Simulation summary

compound & symmetry & system & theory & V/N [Å^3/atom] & experiment \\
\hline
PbSrHfNbO$_6$ & F-43m & -1.5% (001) biaxial strain & MACE-MPA-0 (machine-learned potential) & 13.8 & - \\
ThOs$_2$Si$_2$ & I4/mmm & +3% [001] uniaxial strain & GGA-PBEsol & 17.3 & - \\
PbSi$_2$Ge$_3$ & C222 & +1.5% (010) biaxial strain & PET-OMAD-S (machine-learned potential) & 24.5 & - \\
Cu$_3$GaN & Pm-3m & at 7.5 GPa & GGA-PBEsol & 11.5 & - \\
Ti$_4$Ge$_3$C & Pm & - & GGA-PBEsol & 16.5 & - \\
rock-salt AlP & Fm-3m & - & GFN1-xTB (tight binding) & 17.4 & - \\
Nb$_2$AlC MAX phase & P6$_3$/mmc & - & PET-OMat-S (machine-learned potential) & 14.8 & - \\
Mg$_2$YCSb & P4/mmm & - & GGA-PBEsol & 19.2 & - \\
ThGa$_2$ & P6/mmm & -0.75% (0001) biaxial strain & r²SCAN & 22.0 & unstrained ThGa2 (P6/mmm): volume 22.17 Å³/atom (diffraction) \\
Ge3SiO8 & P2/m & +2.4% biaxial strain in the (010) plane & GGA-PBEsol & 9.4 & - \\
Hf3ZrS8 & I-42m & - & GGA-PBEsol & 19.9 & - \\
HfZrTiGeO8 & I-4 & +2% biaxial strain in the (001) plane & PET-OMAD-S (machine-learned potential) & 10.7 & - \\
lonsdaleite Ge & - & - & Tersoff (force field) & 22.6 & Ge (Fd-3m): volume 22.64 Å³/atom (298 K, diffraction) \\
rock-salt AgCl & Fm-3m & at 2 GPa & r²SCAN & 20.5 & AgCl (Fm-3m) at ambient pressure: volume 21.33 Å³/atom (diffraction) \\
LuYAg$_6$ & R-3m & - & MACE-MPA-0 (machine-learned potential) & 20.6 & - \\
W2Nb2Se7Te & P3m1 & - & GFN1-xTB (tight binding) & 18.3 & - \\
Hf3ZrO8 & Amm2 & - & PET-OMAD-S (machine-learned potential) & 10.9 & - \\
Pd$_5$SiSn & R3m & at 8 GPa & GGA-PBE & 15.4 & - \\
Mg2Bi & I4/mmm & - & GGA-PBE & 25.9 & - \\
LuFeAl$_2$O$_6$ & P4/mmm & at 2.5 GPa & GGA-PBE & 9.7 & - \\
Ga$_3$BP$_4$ & R3m & - & GGA-PBEsol & 17.9 & - \\
α-cristobalite GeO2 & P41212 & +2.4% biaxial strain in the (001) plane & GGA-PBEsol & 15.4 & unstrained GeO2 (P42/mnm): volume 9.26 Å³/atom (diffraction) \\
NiSi$_2$ & Fm-3m & - & GGA-PBEsol & 13.1 & volume 13.17 Å³/atom (diffraction) \\
SrScIr$_4$ & F-43m & +3% (001) biaxial strain & SevenNet-l3i5 (machine-learned potential) & 18.4 & - \\